Task: estimate the HSE12 result for an ordered PbSe0.5Te0.5(101) slab (space group P4/nmm) (8.4 Å thick layer).
Answer: calculated band gap 1.18 eV
Experimentally, bulk PbSe0.5Te0.5 (alloy, Fm-3m) has a band gap of 0.3 eV (300 K, optical gap).